Calculated properties

We ran GGA-PBE on Al<sub>2</sub>Ga<sub>2</sub>InSb<sub>5</sub> (R3m) (remark: without LO-TO splitting) and found that its highest phonon wavenumber at q = 0 (without LO–TO splitting) is 309 1/cm.
When a 2D sheet of MoS<sub>6</sub>Se<sub>2</sub>W<sub>3</sub> (Cm) (2L) is calculated with HSE06 (remark: doubtful), the ionization potential is 5.97 eV.
When trigonal BaSi2 (P-3m1) is calculated with LDA, the D(E) averaged from about 0.2 eV below to about 0.2 eV above E<sub>F</sub> is 0.350 states/eV per atom and the average v<sub>F</sub> is 5.637 10⁵ m/s.
When Pb<sub>3</sub>Y (111) (Pm-3m) (17.0 Å thick) is calculated with LDA, the work function is 4.04 eV.
When AgAlSSe (Cc) is calculated with GGA-PBEsol, the ΔH<sub>f</sub> is -0.66 eV/atom.
We ran GGA-PBE on diamond-cubic germanium (311) (d<sub>slab</sub> = 3.5 Å, hydrogen termination) and found that its surface energy referenced to the bulk and molecular H<sub>2</sub> is 0.486 J m⁻².
We ran r²SCAN+D3(BJ) on a 2D sheet of δ-gallium selenide (2L) and found that its ⟨d<sub>NN</sub>⟩ is 2.446 Å, its geometric thickness (center to center of the outermost atoms) is 12.82 Å and its mean layer spacing is 8.062 Å.
When a sheet of HfZrSSe2Te is calculated with r²SCAN+rVV10, the EA is 4.95 eV.
We ran r²SCAN on Co<sub>2</sub>IrNi (Pmmm) (remark: not the ground state) and found that its D(E) averaged from about 0.2 eV below to about 0.2 eV above E<sub>F</sub> is 1.011 states/eV per atom, its average v<sub>F</sub> is 3.028 10⁵ m/s, its spin polarization ratio near the Fermi energy is -51.89 % and its maximum site-projected spin moment is 2.064 μB.
When a neutral O vacancy in Sr2Ca2Sb2O (Imm2) (35-atom cell, from the pure elements) is calculated with MACE-MPA-0 (machine-learned potential), the E<sub>f</sub> is 6.31 eV.
We ran GGA-PBE on ordered Cd<sub>0.5</sub>Zn<sub>0.5</sub>S (11-20) (R3m) (4.0 Å thick) and found that its ionization potential is 6.09 eV.
We ran PET-OMAD-S+D3(BJ) (machine-learned potential) on zincblende copper(I) chloride and found that its Hill shear modulus is 6.96 GPa, its Young's modulus (Voigt–Reuss–Hill average) is 20.20 GPa, its c<sub>11</sub> is 74.72 GPa, its c<sub>12</sub> is 67.49 GPa, its c<sub>44</sub> is 10.76 GPa and its Poisson's ratio (Hill) is 0.452. Experiment gives it a shear modulus of 8.9 GPa, a Young's modulus of 24.8 GPa, a C11 of 45.4 GPa (cubic, single crystal, 298 K), a C12 of 36.3 GPa (cubic, single crystal, 298 K), a C44 of 15.7 GPa (cubic ZnS structure) and a Poisson's ratio of 0.396 (zincblende, Hill average from single-crystal stiffnesses, ultrasonic pulse).
We ran GGA-PBE on a (110) thin film of tungsten disilicide (t ≈ 11 Å, outermost W atoms replaced with Mo) and found that its D(E) averaged from about 0.2 eV below to about 0.2 eV above E<sub>F</sub> is 0.428 states/eV per atom.
When CuLiS (11-20) (P6<sub>3</sub>/mmc) (3.9 Å thick) is calculated with B3LYP, the EA is 1.31 eV.
We ran optB88-vdW on ordered Hf<sub>0.5</sub>Zr<sub>0.5</sub>S<sub>2</sub> (P2/m) and found that its ΔH<sub>f</sub> is -1.89 eV/atom.
We ran GGA-PBEsol on a neutral Hf-on-Ta antisite in HfTaC2 (R-3m) (28-atom cell, from the pure elements) and found that its E<sub>f</sub> is -0.65 eV.
When Bi<sub>2</sub>Nb<sub>3</sub>Ti<sub>3</sub> (10-10) (R32) (4.3 Å thick) is calculated with r²SCAN, the D(E) averaged from about 0.2 eV below to about 0.2 eV above E<sub>F</sub> is 0.998 states/eV per atom.
We ran GGA-PBEsol on a hafnium-for-tantalum substitution in tantalum nitride (P-6m2) (25% Hf-doped, under -2.4% (0001) epitaxial strain) and found that its unit-cell parameter a is 2.854 Å, its cell length c is 2.912 Å, its mean dopant–neighbour distance over the 6 closest atoms is 2.215 Å and its relative variation of the volume per atom is 0.466 %.
We ran GGA-PBEsol on Ba substituting for Sr in SrB4S7 (Pmn21) (1 in 4) and found that its computed largest spacing between adjacent energy levels near the Fermi level is 2.605 eV and its computed occupied-unoccupied gap is 2.605 eV.
We ran PBE+D3(BJ) on a neutral Se-on-S antisite in InGaSSe (P-6m2) (32-atom cell, from the pure elements) and found that its E<sub>f</sub> is 0.21 eV.
We ran r²SCAN on AlGaN<sub>6</sub>Sc<sub>4</sub> (010) (C2/m) (9.2 Å thick) and found that its ionization potential is 3.56 eV.
When HfS3 (P21/m) (under +1.5% of biaxial strain in the (001) plane) is calculated with mBJ, the computed largest spacing between adjacent energy levels near the Fermi level is 2.039 eV and the computed occupied-unoccupied gap is 2.039 eV. Experiment gives unstrained HfS3 (ZrSe3 type, P21/m) an optical gap of 2.8 eV (optical absorption).
We ran GGA-PBEsol on Al<sub>3</sub>As<sub>2</sub>In<sub>2</sub>P<sub>3</sub> (Cm) and found that its m<sub>e</sub>* is 0.33 m₀.
When CdGeTe<sub>4</sub>Tl<sub>2</sub> (I-42m) is calculated with PW91, the computed direct band gap is 0.471 eV.
When a neutral missing aluminum atom (site 3 of 5) in ordered AlP<sub>0.8</sub>As<sub>0.2</sub> (R3m) (relative to the pure elements, supercell of 30 atoms) is calculated with PET-OMat-S+D3(BJ) (machine-learned potential), the E<sub>f</sub> is 5.11 eV.
We ran r²SCAN on the (11-20) surface of TiMoAlC (P-3m1) (4.5 Å film) (remark: doubtful: it includes the strain energy of another functional's geometry) and found that its surface energy γ is 2.66 J m⁻².
When bcc iron (110) (Im-3m) (9.8 Å thick) is calculated with GGA-PBEsol, the work function is 4.96 eV. As measured, it has a work function of 5.05 eV (bcc, single crystal, (110) face).
We ran PBE+D3(BJ) on BaSn<sub>3</sub> (0001) (P6<sub>3</sub>/mmc) (8.1 Å thick) and found that its work function is 3.52 eV.
We ran r²SCAN on a phosphorus-for-sulfur substitution in MoSSe (P-6m2) (1 out of 8) and found that its computed largest spacing between adjacent energy levels near the Fermi level is 0.503 eV and its computed occupied-unoccupied gap is 0.000 eV. When MoSSe (P3m1) is measured, the band gap is 1.96 eV (film, 1 layer, 13 K, scanning tunnelling spectroscopy).
We ran PET-MAD-S 1.6 (machine-learned potential) on AgAu<sub>3</sub>I<sub>4</sub>In<sub>4</sub>N<sub>4</sub> (C2) and found that its Hill shear modulus is 15.39 GPa, its Young's modulus (Voigt–Reuss–Hill average) is 42.38 GPa, its highest Gamma-point phonon wavenumber of the calculated cell is 631.4 1/cm and its enthalpy of mixing ΔH<sub>mix</sub> from the I212121 end members AgInNI and AuInNI is -2.926 meV per atom.
We ran GGA-PBEsol on the (010) surface of HfTiNbN3 (Imm2) (6.5 Å film) and found that its D(E) averaged from about 0.2 eV below to about 0.2 eV above E<sub>F</sub> is 0.351 states/eV per atom.
We ran GGA-PBE on Ti substituting for W in WGe2 (Immm) (under +0.8% of biaxial strain in the (100) plane, 1 in 9) and found that its substitutional energy is -1.41 eV.